DFT results

According to DFT (PBEsol), Pb2SnTi3O9 in P4/mmm (at 2 GPa) has a hole mass (harmonic mean over directions) of 0.416 m_e. At the r2SCAN meta-GGA level, Hf2GeSiO8 in P2/m shows a hole mass (harmonic mean over directions) of 1.701 m_e. At the r2SCAN meta-GGA level, orthorhombic potassium silver oxide (KAgO2) in Pmmm, No. 47 (biaxially strained by -2% in the (001) plane) shows a hole mass (harmonic mean over directions) of 1.698 m_e, an energy relative to the unstrained cell of 5.949 meV/atom and a mean in-plane stress, positive in tension of -2.879 GPa. At the MN15-L level, SiCl4 in I-43m (at 0.5 GPa) shows a hole mass (harmonic mean over directions) of 2.143 m_e. At the BLYP level, rhombohedral CsIO3 in R3m, No. 160 (biaxially strained by -2.4% in the (0001) plane) shows a hole mass (harmonic mean over directions) of 0.871 m_e, an energy relative to the unstrained cell of 3.654 meV/atom and a mean in-plane stress, positive in tension of -1.120 GPa. At the MS-PBEl level, Ba6Mo2N6O in R-3 shows a hole mass (harmonic mean over directions) of 0.974 m_e. At the HSE06 hybrid DFT level, triclinic SiO2 in P1, No. 1 (remark: doubtful) shows a hole mass (harmonic mean over directions) of 4.435 m_e. According to rev-vdW-DF2, rhombohedral aluminum gallium lead bromide (AlGaPbBr6) in R3, No. 146 (uniaxial [11-20] strain of +1%, laterally clamped) has a hole mass (harmonic mean over directions) of 1.212 m_e, an energy relative to the unstrained cell of 0.095 meV/atom and a uniaxial stress, positive in tension of 0.202 GPa. At the TASK level, triclinic C10H15N3O8 in P1, No. 1 (under 4 GPa pressure) (remark: doubtful) shows a hole mass (harmonic mean over directions) of 5.555 m_e. At the rev-vdW-DF2 level, 2H-WSe2 in P63/mmc, No. 194 ([1-100]–[11-20] shear strain: +3.38%) shows a hole mass (harmonic mean over directions) of 0.894 m_e, a median energy of the optical transitions of 3.988 eV, an energy relative to the unstrained cell of 5.639 meV/atom and a shear stress of 2.588 GPa. In experiments on WSe2 (2H (Bernal-stacked) bilayer, P63/mmc), the hole mass is 0.38 m_e (few layers, 2 layers, scanning SET compressibility). At the DFT (PBEsol) level, triclinic lanthanum silver gold oxide (La2AgAuO4) in P-1, No. 2 (-1% uniaxial strain parallel to [010]) (remark: doubtful) shows a hole mass (harmonic mean over directions) of 0.758 m_e. At the N12 level, trigonal scandium indium yttrium nitride (Sc2In3YN6) in P3m1, No. 156 (remark: doubtful) shows a hole mass (harmonic mean over directions) of 0.462 m_e. According to PBEsol+D3, tetragonal ZnCdGeSe4 in I-4, No. 82 (remark: doubtful) has a hole mass (harmonic mean over directions) of 0.285 m_e. At the rev-vdW-DF2 level, trigonal La2SiBr2 in P-3m1, No. 164 (remark: doubtful: the gap is so narrow that the bands may be inverted) shows a hole mass (harmonic mean over directions) of 0.931 m_e. According to DFT (PBEsol), rhombohedral ordered Cd0.6Mg0.4Te in R3m, No. 160 (biaxially strained by +0.8% in the (0001) plane) has a hole mass (harmonic mean over directions) of 0.249 m_e, an energy relative to the unstrained cell of 0.811 meV/atom and a mean in-plane stress, positive in tension of 0.539 GPa. According to MN12-L, tetragonal strontium tantalum oxide (SrTa2O6) in P4/mmm, No. 123 (biaxially strained by +2% in the (001) plane) (remark: doubtful) has a hole mass (harmonic mean over directions) of 1.696 m_e.